According to DFT-HSE06, Ti2CaBaO6 (Amm2) has a calculated least direct gap of 4.43 eV and a calculated band gap with spin-orbit coupling of 3.67 eV.

At the DFT-HSE06 level, WLa4Si5O18 (P1) shows a calculated least direct gap of 2.80 eV.

At the DFT-HSE06 level, Y2O2Se (P-3m1) shows a calculated least direct gap of 3.38 eV, a calculated band gap with spin-orbit coupling of 2.99 eV, a density of 5.58 g/cm³ and an energy above competing phases of -79 meV/atom.

At the DFT-HSE06 level, PbSrO3 (P-1) shows a calculated least direct gap of 2.04 eV and a calculated band gap with spin-orbit coupling of 2.04 eV. When PbSrO3 (Pnma) is measured, the band gap is 1.76 eV (optical).